Computed values

PBEsol predicts that tetragonal Co₂VTa [P4/mmm, no. 123] (at the lattice parameters of TaVRu₂) has a calculated band gap E_g of 0.0 eV.
r2SCAN gives W4Mo3N7 [P-6m2] (-2.4% biaxial strain in the (11-20) plane) an electronic density of states near the Fermi level (within about 0.4 eV) of 0.520 states/eV per atom, a strain-induced change in total energy of 30.19 meV per atom and a half-trace of the in-plane stress tensor (compression negative) of -20.08 GPa.
LDA predicts that a sheet of AuGaSSe has a softest optical mode frequency at q = 0 (negative if unstable) of 22.43 1/cm.
GLLB-SC gives AlTaO4 [Cmmm] a calculated E_g (direct) of 4.116 eV.
PBE predicts that orthorhombic Na₆Cl₅Br [Cmmm, no. 65] has a Voigt–Reuss–Hill shear modulus of 13.85 GPa, an isotropic Young's modulus in the Voigt–Reuss–Hill (VRH) scheme of 34.70 GPa, a polycrystalline Poisson's ratio ν (Hill average) of 0.253, a longitudinal sound velocity v_l (polycrystalline) of 4.262 km s⁻¹ and a transverse sound velocity v_t of the polycrystalline aggregate of 2.451 km s⁻¹.
PBE gives orthorhombic SnRh₂ [Pnma, no. 62] (+2% [010] uniaxial strain, lateral dimensions fixed) a calculated band gap E_g of 0.0 eV.
LDA+U gives Ge2VBiS5 [P3m1] (at 6 GPa) a max. atomic spin moment m_s of 2.012 μ_B.
LDA predicts that alpha-silicon nitride [P31c, no. 159] (+3% (0001) biaxial strain) has a volume per atom of 11 A^3/atom. When unstrained Si3N4 (P31c) is measured, the volume is 10.49 Å³/atom (diffraction).
PBEsol gives tetragonal TiHfSr₂O₆ [I4/m, no. 87] (remark: doubtful) a m_h* (harmonic average over directions) of 1.785 m0.
AM05 gives rhombohedral GaAuOTe [R3m, no. 160] (2 GPa) an electronic density of states near the Fermi level (within about 0.2 eV) of 0.274 states/eV per atom.
vdW-DF-C09 predicts that triclinic AgAsCl₄ [P-1, no. 2] has a softest optical mode frequency at q = 0 (negative if unstable) of -46.61 1/cm.
GFN1-xTB (tight binding) predicts that InGa3Al2As6 [P3m1] has a volume per atom of 23 A^3/atom.
r2SCAN+rVV10 predicts that MgHfSi [P63/mmc] (remark: doubtful: it includes the strain energy of another functional's geometry) has a formation energy of -0.2 eV atom⁻¹.
MACE-MPA-0 (machine-learned potential) gives AuCuAl4 [Cccm] (remark: without LO-TO splitting) an ω_max(Γ) of 294 1/cm.
PBEsol predicts that monoclinic Al₇GaAs₄Sb₄ [Cm, no. 8] ((100) in-plane biaxial strain of +3%, no out-of-plane cell relaxation) has an average nearest-neighbor distance ⟨d_NN⟩ of 2.564 Å, a minimum distance from As to its nearest neighbors of 2.506 Å and a d_max from As to its first coordination shell of 2.569 Å.
r2SCAN gives trigonal InScYN₃ [P3m1, no. 156] a volume per atom of 13 A^3/atom.